Computed values

r²SCAN gives AlHg<sub>2</sub>KS<sub>4</sub> in I222, No. 23 a calculated largest energy gap near the Fermi level of 1.931 eV and a calculated E<sub>LUMO</sub> − E<sub>HOMO</sub> of 1.931 eV.
GGA-PBEsol gives the point defect Cl<sub>O</sub> (site 5 of 7) in V<sub>2</sub>BaP<sub>4</sub>O<sub>14</sub> in P-1, No. 2 (sublattice concentration 1/28) a calculated largest energy gap near the Fermi level of 1.315 eV and a calculated E<sub>LUMO</sub> − E<sub>HOMO</sub> of 0.000 eV.
r²SCAN gives magnesium tetraboride in Pnma, No. 62 a calculated largest energy gap near the Fermi level of 0.446 eV and a calculated E<sub>LUMO</sub> − E<sub>HOMO</sub> of 0.446 eV.
SCAN0 predicts that GeCu<sub>2</sub>O<sub>4</sub> in C2/c, No. 15 has a calculated largest energy gap near the Fermi level of 4.841 eV, a calculated E<sub>LUMO</sub> − E<sub>HOMO</sub> of 4.841 eV and a maximum site-projected spin moment of 0.791 Bohr magnetons. Experimentally, GeCu2O4 (I41/amd) has an ordered moment of 0.89 μB (for Cu, 2 K, neutron powder diffraction).